Mg2NiCu3 [R-3m] | SevenNet-0 (machine-learned potential) | formation energy -0.18 eV/atom
Rb2InBi [Cmcm, no. 63] | r2SCAN | volume 42.0 Å³/atom
SrZnP [C2/m, no. 12] | PBEsol | volume 22.9 Å³/atom
CdHg2BeS4 [Cm] | r2SCAN+rVV10 | hole mass (harmonic mean over directions) 0.301 m_e
LaSc2NO2 [P-3m1, no. 164] | HISS | calculated band gap 0.00 eV
ordered Sn0.3Si0.7 [I-4m2, no. 119], 1 GPa | MS0 | volume 23.6 Å³/atom
CsNaCdO2 [C2/m, no. 12] | PBEsol (remark: without LO-TO splitting) | highest zone-center phonon 471 cm-1
CsMgBiBr6 [P312, no. 149] | PET-OMat-S (machine-learned potential) (remark: without LO-TO splitting) | highest zone-center phonon 225 cm-1
BeLiVO4 [I-4], +0.75% biaxial strain in the (100) plane | r2SCAN (remark: without LO-TO splitting) | highest zone-center phonon 888 cm-1
Al2GaP3Ge3S3 [P31m, no. 157] | rVV10 | bulk modulus 36 GPa
ordered NaLaS0.5Se1.5 [P3m1, no. 156] | evGW0@r2SCAN | calculated smallest direct gap 3.709 eV
LaAuInGa2 [Imm2] | HSE06 | calculated band gap 0.00 eV
TiCrRu5Ir [Amm2, no. 38] | r2SCAN+SOC | volume 13.6 Å³/atom
Ga2S3 [Imm2, no. 44], biaxial ε_∥ = +1%, (001) plane | r2SCAN | lattice constant a 3.711 Å | lattice constant b 11.23 Å | lattice constant c 5.304 Å | density 3.538 g/cm³ | mean distance to the nearest neighbour 2.252 Å | shortest distance from S to its first shell of neighbours 2.205 Å [expt.: unstrained Ga2S3 (Cc): density 3.7 g/cm³]
InGaAlAs3 [Imm2, no. 44] | PET-OMAD-S+D3(BJ) (machine-learned potential) | elastic Debye temperature 283.2 K
VNb [Fd-3m, no. 227], in the TaNb lattice | PBEsol | density of states within about 0.2 eV of the Fermi level 1.924 states/eV per atom | mean Fermi velocity 3.487 10⁵ m/s | spin polarisation near the Fermi level -7.37 %
ordered Rb0.5K0.5BrF [Cmcm, no. 63] | optB88-vdW | volume 25.1 Å³/atom
B2In2PAs3 [Cm, no. 8] | PBEsol | density of states within about 0.4 eV of the Fermi level 0.157 states/eV per atom | highest zone-centre vibration of the computed cell 658.2 cm⁻¹
ZrTaSe3Te [P3m1], at 4 GPa | optB88-vdW | density of states within about 0.2 eV of the Fermi level 0.748 states/eV per atom
ordered Cd0.5Hg0.5S0.5Te0.5 [Cm, no. 8], +3.6% shear deformation between [010] and [001] | Stillinger-Weber (force field) | lowest optical phonon at the zone centre (negative if imaginary) 49.09 cm⁻¹
rhombohedral BaTiO3 | PBEsol | calculated band gap 2.24 eV [expt.: BaTiO3 (perovskite, P4mm): band gap 3.3 eV (approximate)]
ScZnPO [R-3m] | PBEsol (remark: doubtful) | mean electronic relative permittivity 10.74 | long-wavelength refractive index (mean over directions) 3.277
RuPt [Pm-3m] | WC | density of states within about 0.2 eV of the Fermi level 1.446 states/eV per atom | mean Fermi velocity 3.931 10⁵ m/s
TaTiSi [P-62m, no. 189] | r2SCAN | resistivity at 300 K 94.1 μΩ cm
hexagonal-diamond Ge [P63/mmc, no. 194], initially hexagonal diamond | r2SCAN | density 5.286 g/cm³ | mean distance to the nearest neighbour 2.452 Å | lattice constant a 3.996 Å | lattice constant c 6.599 Å | shortest distance from Ge to another atom 2.452 Å [expt.: Ge (P63/mmc): a = 3.986, c = 6.577 Å (nanostructure, synchrotron X-ray diffraction); Ge (diamond, Fd-3m): density 5.32 g/cm³ (298 K)]
B4P3N [Imm2], +3% biaxial strain in the (010) plane | HSE06 | calculated smallest direct gap 1.209 eV
MoRh2Al [P4/mmm, no. 123] | PBEsol | density of states within about 0.2 eV of the Fermi level 0.377 states/eV per atom | mean Fermi velocity 5.237 10⁵ m/s | shear modulus (Hill average) 143.5 GPa | Young's modulus (Hill average) 361.9 GPa | elastic constant C11 478.6 GPa | elastic constant C12 101.8 GPa
Sr2RuH6 [Fm-3m, no. 225], biaxial ε_∥ = +2%, (001) plane | r2SCAN | volume 12.5 Å³/atom [expt.: unstrained Sr2RuH6 (Fm-3m): volume 12.19 Å³/atom (diffraction)]
BaTiP2O8 [P-3m1, no. 164] | SOGGA11 | volume 15.8 Å³/atom
SrAuAg [P-6m2, no. 187] | PBEsol (remark: without LO-TO splitting) | highest zone-center phonon 148 cm-1
NaIn3P2Te2 [P-4m2, no. 115], biaxial ε_∥ = -2%, (001) plane | r2SCAN | energy relative to the unstrained cell 5.067 meV/atom | mean in-plane stress, positive in tension -1.327 GPa
ScRhNiCu [F-43m, no. 216] | LAK | volume 14.6 Å³/atom